| crystal | space group | system | method | remark | volume [Å³ per atom] | measured |
|---|---|---|---|---|---|---|
| Ta3PdNi2 | P4/mmm | - | MACE-MPA-0 (machine-learned potential) | - | 15.0 | - |
| Mg$_4$Pt$_2$Ag | R-3m | ε$_{biax}$ = -1.6% in the (0001) plane | PET-OMat-S (machine-learned potential) | - | 18.2 | - |
| CaMgCo2Si2 | P-3m1 | at 3 GPa | r2SCAN meta-GGA | - | 15.6 | - |
| TaCo$_3$Al$_2$ | P4/mmm | - | MACE-MPA-0 (machine-learned potential) | - | 12.5 | - |
| Ba2TbSbO6 | Fm-3m | - | SevenNet-l3i5 (machine-learned potential) | - | 15.6 | volume 15.09 Å³/atom (diffraction) |
| Fe$_3$CoPd$_4$ | C2/m | - | EAM (force field) | - | 13.3 | - |
| Lu$_5$BiS$_4$ | Immm | - | r2SCAN meta-GGA | - | 21.4 | - |
| β-cristobalite silicon dioxide | I-42d | - | rigid-ion Morse (force field) | doubtful | 17.0 | SiO2 (P3221): volume 12.55 Å³/atom (diffraction) |
| Ca$_4$Ni$_4$Al | C2/m | ε$_{biax}$ = +0.75% in the (010) plane | r²SCAN+rVV10 | - | 20.3 | - |
| valentinite (antimony(III) oxide) | - | -0.75% uniaxial strain parallel to [001] | PET-MAD-S 1.6 (machine-learned potential) | - | 16.6 | unstrained Sb2O3 (Pccn): volume 16.50 Å³/atom (diffraction) |
| Al2PAs | R-3m | - | optB88-vdW | - | 23.3 | - |
| ordered Li$_4$Sn$_{0.5}$Ge$_{0.5}$O$_4$ | Amm2 | - | PET-MAD-S 1.6 (machine-learned potential) | - | 10.0 | - |